DFT results

Compound, Symmetry, System, Method, Remark, Result, experiment
HgBrI, P-4m2, -, LDA, doubtful: it relaxed to a cell whose proportions differ from the given one's by over 8%, incompressibility 26 GPa, -
LaIn3, Pm-3m, -, PBE, -, vL (polycrystal) 3.447 km/s; transverse sound velocity vt of the polycrystalline aggregate 1.953 km/s; elastic Debye temperature θD 213.9 K, "Debye temperature = 170 K (AuCu3 type, calorimetric, specific heat)"
SnGe3HfSiN8, Pm, uniaxial strain ∥ [100]: -0.75%, PBE, -, V/N 14 Å³ per atom, -
rhombohedral LaGaO3, R-3c, -, r²SCAN, -, V/N 12 Å³ per atom, volume = 11.91 Å³/atom (diffraction)
Hf3SnS8, P-3m1, -, rVV10, -, electron effective mass m* 0.57 m₀, -
Ta4NbVC4, C2/m, -, PBE, -, density of states within about 0.2 eV of the Fermi energy 0.375 states/eV per atom, -
MoN, P63/mmc, -, PW91, -, density of states within about 0.2 eV of the Fermi energy 0.395 states/eV per atom, -
In2GeSiO7, Cm, "+2.4% biaxial strain in the (010) plane, other dimensions held", PBE, -, calculated VBM–CBM gap 1.8 eV, -
CaMgSnO4, I4mm, -, mBJ, -, electron effective mass m* 0.42 m₀, -
AlPtCu2, P2/m, -, PBEsol, -, density of states within about 0.2 eV of the Fermi energy 0.336 states/eV per atom; mean Fermi speed 6.633 10⁵ m/s, -
K2S, Fm-3m, -, PET-OMAD-S+D3(BJ) (machine-learned potential), -, V/N 31 Å³ per atom, volume = 33.65 Å³/atom (diffraction)
ordered Si0.5Sn0.5, Fmmm, -, PBEsol, -, a 4.131 Å; unit-cell edge length b 9.953 Å; c lattice constant 10.99 Å; density ρ 4.316 g/cm^3; mean NN distance 2.513 Å; minimum first-shell distance around Sn 2.615 Å, -
Au3InGa2C3, P-62m, -, PBEsol, -, enthalpy of formation 0.6 eV atom⁻¹, -
Ir2PtNiSi4, Pm, (100) in-plane biaxial strain of +1.2%, PBEsol, -, density of states within about 0.2 eV of the Fermi energy 0.173 states/eV per atom; strain energy per atom 4.588 meV atom⁻¹; half-trace of the in-plane stress tensor (compression negative) 4.449 GPa, -
WMo7, P2/m, -, PBE, -, minimum first-shell distance around Mo 2.738 Å; largest Mo–ligand distance in the first coordination shell 2.744 Å, -
ordered W0.5Mo0.5Se1.5Te0.5, -, "2D form, uniaxial strain of +0.75% in the sheet plane, transverse to the shortest primitive vector", HSE06@PBE, doubtful, VBM depth below vacuum 5.4 eV, -
CsH2PO3Te, Cm, -, PBEsol, without LO-TO splitting, highest Γ-point phonon frequency 2422 1/cm, -
simple cubic germanium, -, -, PET-MAD-S 1.6 (machine-learned potential), -, V/N 19 Å³ per atom, Ge (Fd-3m): volume = 22.63 Å³/atom (diffraction)
Hf2ZrNbN4, Pmm2, -, MACE-MPA-0 (machine-learned potential), -, lowest optical-branch frequency at the BZ center (negative for an imaginary mode) 58.82 1/cm, -
Pt2SSe3, P3m1, -1.2% uniaxial strain along [11-20], PBE+D3(BJ), doubtful, density of states within about 0.2 eV of the Fermi energy 0.201 states/eV per atom, -
ordered SnS0.75Se0.25, Cmmm, "(001) in-plane biaxial strain of +2.25%, no out-of-plane cell relaxation", MACE-MPA-0 (machine-learned potential), -, strain energy per atom 9.447 meV atom⁻¹; half-trace of the in-plane stress tensor (compression negative) 2.487 GPa, -
ScSn3Si4, Pm-3m, (001) in-plane biaxial strain of +1.5%, PBEsol, -, V/N 22 Å³ per atom, -
MnPtNi, P3m1, -, r²SCAN, not the ground state, net spin moment 1.6 μB/atom, -
tetragonal zirconium dioxide, -, uniaxial strain ∥ [001]: +0.5%, rigid-ion Morse (force field), doubtful, strain energy per atom 0.515 meV atom⁻¹; uniaxial stress σ (positive in tension) 3.082 GPa, -
KYS2, R-3m, -, PBE, -, electron effective mass m* 0.59 m₀, -
ordered Ta0.5Nb0.5As0.25P0.75, C2, -, PET-OMAD-S (machine-learned potential), without LO-TO splitting, highest Γ-point phonon frequency 392 1/cm, -
CuAu-ordered InGaP2, P-4m2, "+1.5% uniaxial strain along [110], other dimensions held", PBEsol, -, calculated VBM–CBM gap 0.8 eV, "unstrained Ga0.5In0.5P (alloy, F-43m): band gap = 1.85 eV (direct)"
YScGa4N6, Cm, -, LDA, doubtful: it includes the strain energy of another functional's geometry, enthalpy of formation -1.1 eV atom⁻¹, -
BiSbSeTe2, -, 2D form, r²SCAN, -, VBM depth below vacuum 5.2 eV, -
GdNi9Sn2, P4/mbm, -, PBE+U, -, a 8.201 Å; c lattice constant 4.887 Å, -
ordered Cd0.875Zn0.125S, P3m1, (11-20) in-plane biaxial strain of +1.6%, PET-OMat-S (machine-learned potential), -, V/N 26 Å³ per atom, -
ordered SrHf0.5Ti0.5O3, Pmm2, "uniaxial [010] strain of +2%, laterally clamped", PBEsol, doubtful, reciprocal of the direction-averaged inverse hole effective mass 1.473 m₀, -